{"compound": "ZrHf2Er", "space_group": "#25", "method": "SevenNet-0 (machine-learned potential)", "atomic volume [Å^3/atom]": 24.3}
{"compound": "orthorhombic PbCsCl3", "space_group": "#62", "method": "PET-MAD-S 1.6 (machine-learned potential)", "atomic volume [Å^3/atom]": 33.8, "experimental value": "PbCsCl3 (Pm-3m): volume = 35.22 Å³/atom (diffraction)"}
{"compound": "Au", "space_group": "#225", "system": "biaxially strained by +3% in the (001) plane", "method": "EAM (force field)", "atomic volume [Å^3/atom]": 16.8, "experimental value": "unstrained Au (Fm-3m): volume = 16.88 Å³/atom (293 K, diffraction)"}
{"compound": "AuSbSe2", "space_group": "#12", "method": "MACE-MPA-0 (machine-learned potential)", "remark": "doubtful: it relaxed to a cell whose proportions differ from the given one's by over 8%", "atomic volume [Å^3/atom]": 25.1}